DFT results

* NaCu(SO4)F (C2/c): r²SCAN+U bulk elastic modulus 58 GPa
* tetragonal LaC2: r²SCAN bulk elastic modulus 97 GPa [experiment: bulk modulus = 76.3 GPa (tetragonal CaC2-type, 300 K, synchrotron powder XRD in diamond anvil cell)]
* orthorhombic Cu2InS3 (Fdd2, No. 43): r²SCAN bulk elastic modulus 78 GPa
* rhombohedral Li2NiMn3O8 (R-3m, No. 166): r²SCAN+U bulk elastic modulus 133 GPa